DFT results

formula  space group  system  theory  remark  result  measured
C11b Ni2Ta  -  +2.25% biaxial strain in the (100) plane, other dimensions held  PW91  -  density of states within about 0.2 eV of the Fermi level 0.469 states/eV per atom; mean Fermi velocity 3.978 10⁵ m/s  -
NV2  I41/amd  -  DFT (LDA)  -  volume 10 Å³/atom  -
GeSb2Te4  -  free-standing 2D crystal, +1.5% biaxial strain in its plane  DFT (PBEsol)  doubtful: the gap is so narrow that the bands may be inverted  hole mass (harmonic mean over directions) 0.266 m_e  -
C2N4Si  Pm  -  PET-OMAD-S (machine-learned potential)  doubtful: the cell isn't fully relaxed  volume 7 Å³/atom  -
O3SiZn  R32  -  rigid-ion Morse (force field)  -  volume 9 Å³/atom  O3SiZn (C2/c): volume 11.05 Å³/atom (diffraction)
GeNiRuSi  Pmn21  -2% uniaxial strain along [100]  DFT (r2SCAN)  -  lattice constant a 3.034 Å; lattice constant b 5.538 Å; lattice constant c 6.323 Å; density 8.144 g/cm³; mean distance to the nearest neighbour 2.361 Å; shortest distance from Ge to its first shell of neighbours 2.393 Å  -
orthorhombic N2SiZn  Pna21  at 20 GPa  DFT (LDA)  -  mean electron effective mass 0.40 m_e  -
CaMnIrP2  I-4m2  -  SevenNet-0 (machine-learned potential)  -  lowest optical phonon at the zone centre (negative if imaginary) 109.8 cm⁻¹  -